DFT results

Crystal & Symmetry & Case & Functional & Calculated direct gap E_g,dir [eV] & experimental value \\
\hline
AlO3Sc perovskite & - & +2.4% biaxial strain in the (001) plane, other dimensions held & BLYP & 4.599 & - \\
Cd3SSe2 & R3, no. 146 & +3% biaxial strain in the (0001) plane & HSE06@PBE & 1.422 & - \\
BiInO3 & C2/m, no. 12 & - & PBE0@PBE & 3.671 & - \\
Li2CaSiO4 & I-42m & at 2.5 GPa & HSE06@PBE & 7.920 & - \\
Ba2TiSnO6 & P4/mmm & +2% biaxial strain in the (001) plane, other dimensions held & AM05 & 1.952 & - \\
Ga3P2As & Imm2 & - & PBE+D3+SOC & 1.060 & - \\
Al5InGa2P2As6 & Pm & - & RPBE & 1.370 & - \\
ordered W0.5Mo0.5SSe & P-3m1, no. 164 & +1% uniaxial strain along [1-100], other dimensions held & PBE+D3(BJ) & 1.314 & W0.5Mo0.5SSe (alloy, P63/mmc): optical gap 1.74 eV (nanostructure, UV-Vis absorbance) \\
Ag3Br2I & P-3m1, no. 164 & - & LDA & 0.537 & - \\
BCT-OZn & - & +1% biaxial strain in the (001) plane, other dimensions held & HSE06@PBE & 2.417 & unstrained OZn (P63mc): band gap 3.44 eV (0 K) \\
Al3O6Sc & P-3m1, no. 164 & -1% biaxial strain in the (0001) plane & HSE06 & 6.196 & - \\
AlLaLuO6Sc & R3, no. 146 & - & LDA & 3.742 & - \\
CuPt-ordered InAlP2 & R3m & at 1 GPa & GW (G₀W₀@PBEsol) & 2.417 & Al0.5In0.5P (alloy, F-43m): smallest direct gap 2.61 eV (film, 6e+17 carriers per cm³, p-type cladding layer in laser structure, photoreflectance) \\
tetragonal gamma-AlLiO2 & - & +1% biaxial strain in the (001) plane, other dimensions held & PBE & 4.684 & - \\
BeCd2HgTe4 & Pm, no. 6 & -1.5% biaxial strain in the (010) plane & PBE0@PBE & 2.021 & - \\
BaO6SbTa & F-43m, no. 216 & on the lattice of SrTaSbO6 & PBE & 2.815 & - \\
ordered MgSn0.5Si0.5O3 & R3, no. 146 & +2.4% uniaxial strain along [0001] & PBEsol & 3.296 & - \\
PbSSeSn & R3m, no. 160 & - & HSE06@PBE & 0.157 & - \\
Na2O3Si & Cmc2_1, no. 36 & -1% biaxial strain in the (010) plane & HSE06@PBE & 6.040 & - \\
Mg3N2O8 & P2_1/c, no. 14 & - & PBE+D3 & 4.993 & - \\
ordered AlAs0.75Sb0.25 & R3m, no. 160 & at 8 GPa & r²SCANh & 1.949 & - \\
CdMgSTe & R3m & +3% biaxial strain in the (10-10) plane, other dimensions held & PBEsol & 0.463 & - \\
ordered Mg0.25Cd0.25Zn0.5O & Pmm2, no. 25 & -2% biaxial strain in the (100) plane & HSE06@PBE & 2.493 & - \\
Ga2NP & P-4m2, no. 115 & - & HSE06 & 0.328 & - \\